Calculated properties

[DFT-PBEsol] aluminum diboride (AlB₂) (space group P6/mmm), -4.5% biaxial strain in the (0001) plane: D(E) averaged from about 0.2 eV below to about 0.2 eV above E_F = 0.125 states/eV per atom, strain energy per atom = 77.08 meV atom⁻¹, average in-plane normal stress (+ tensile, − compressive) = -34.86 GPa
[DFT (LDA)] brannerite-type zinc metavanadate (space group C2/m), -1.2% uniaxial strain along [010] (remark: doubtful): average electron effective mass = 2.13 m_0
[PET-MAD-S 1.6 (machine-learned potential)] iron arsenic sulfide (FeAsS) (space group P2₁/c): average volume per atom = 14.2 Å³ per atom [lab value: volume = 14.62 Å³/atom (diffraction)]
[DFT (r2SCAN)] TiPbSe₂Te₂, two-dimensional crystal, on the lattice of TiSnSe2Te2 (remark: doubtful): electron work function = 5.41 eV
[SevenNet-l3i5+D3(BJ) (machine-learned potential)] PbZrBr₆ (space group P312): single-crystal elastic constant C44 = 2.99 GPa, Poisson's ratio ν_H in the Hill approximation = 0.342
[DFT-PBE] Pb₄Sn₂S₄TeSe (space group Amm2), +1% biaxial strain in the (001) plane: hole effective mass (harmonic mean over directions) = 0.447 m_0, strain energy per atom = 1.252 meV atom⁻¹, average in-plane normal stress (+ tensile, − compressive) = 0.678 GPa
[DFT-PBEsol] Y4PO4I (space group C2/m): average volume per atom = 17.8 Å³ per atom
[DFT (r2SCAN)] Cu₆ZnBi (space group Pmm2), +1% biaxial strain in the (010) plane: longest center-to-vertex distance in the Cu coordination polyhedron = 3.164 Å, ε_⊥ (normal to the (010) plane) = -1.604 %